Calculated properties

* BeO (P42/mnm, No. 136): r2SCAN+rVV10 computed energy gap 8.06 eV [expt.: BeO (bromellite, P63mc): band gap 10.2 eV]
* Hf3TaC4 (Pmmm): DFT (r2SCAN) unit-cell parameter a 3.245 Å, lattice constant b 4.585 Å, length of lattice vector c 6.498 Å, ρ_calc 13.13 g cm⁻³, mean nearest-neighbour (NN) spacing 2.280 Å
* Ti2TaBi (P4/mmm, No. 123): PET-OMat-S (machine-learned potential) cell volume per atom 19.1 A^3/atom
* Hg4CdSSe4 (Imm2, No. 44): DFT-PBEsol (remark: without LO-TO splitting) highest phonon wavenumber at q = 0 (without LO–TO splitting) 247 cm⁻¹
* Pd4Pt2Ge3 (Amm2, No. 38): DFT-PBEsol cell volume per atom 14.9 A^3/atom
* ZnSiN2 (R3m, No. 160): rev-vdW-DF2 incompressibility 175 GPa
* Rb2CdO2 (I4/mmm, No. 139): DFT-PBEsol incompressibility 28 GPa
* CaRu2Sb2 (I4/mmm, No. 139), at the lattice parameters of LaRu2Sb2: WC+SOC density of states N(E) averaged over approximately E_F ± 0.2 eV 0.361 states/eV per atom
* ordered Ga0.5In0.5S (R-3m, No. 166): hybrid DFT (HSE06) softest optical mode frequency at q = 0 (negative if unstable) -73.05 cm⁻¹
* Pd7Ir (Fm-3m, No. 225): DFT (r2SCAN) cell volume per atom 14.8 A^3/atom
* TiS (P63/mmc, No. 194), under biaxial strain of -2.4% in the (10-10) plane: HISS cell volume per atom 14.0 A^3/atom [expt.: unstrained TiS (P63/mmc): volume 15.18 Å³/atom (diffraction)]
* Hf2C (P-3m1, No. 164), at the lattice parameters of Ta2C: BEEF-vdW softest optical mode frequency at q = 0 (negative if unstable) 155.0 cm⁻¹